First-principles data

compound, space group, system, theory, remark, result, expt.
SnWO4, "Cc, monoclinic", -, r2SCAN meta-GGA, -, atomic volume 16.2 Å³ per atom, SnWO4 (Pnna): volume 13.65 Å³/atom (diffraction)
MgHfN2, "R-3m, rhombohedral", -, r2SCAN meta-GGA, -, D_calc 8.54 g/cm3; E_coh 6.08 eV per atom, -
NdAlGe, I41md, -, r2SCAN meta-GGA, -, atomic volume 22.3 Å³ per atom, -
Na2LiNb3O9, "P3c1, trigonal", -, r2SCAN meta-GGA, -, magnetization M 0.00 Bohr magnetons per atom, -
PbBiTe4, "P2/m, monoclinic", -, r2SCAN+rVV10, -, atomic volume 33.7 Å³ per atom, -
NaGaAl, "P4/nmm, tetragonal", pair: Al Ga, "PET-MAD, in a cluster expansion on structures that the potential relaxed and DFT didn't", -, order–disorder T_c (MLIP cluster expansion) 2032 K; antisite fraction at 1000 K from an MLIP-based cluster expansion 4.9 %; E_ord (MLIP-CE) 79 meV per atom, -
La6IrIn2, "P-62m, hexagonal", -, r2SCAN meta-GGA, -, calculated band gap 0.00 eV, -
CoSBr, "Pmmn, orthorhombic", -, "r2SCAN+rVV10, averaged at 300 K", -, average hole effective mass 0.29 m0, -
(NH4)2PdCl6, "Fm-3m, cubic", -, HSE06+D3, -, atomic volume 13.4 Å³ per atom, -
CaIn2Sn, I4/mmm, -, r2SCAN meta-GGA, -, magnetization M 0.00 Bohr magnetons per atom, -
TmCd3, "Cmcm, orthorhombic", -, r2SCAN meta-GGA, 4f moments left out, magnetization M 0.00 Bohr magnetons per atom, -
Fe3InN, "Pm-3m, cubic", -, r2SCAN meta-GGA, -, E_form 0.01 eV per atom, -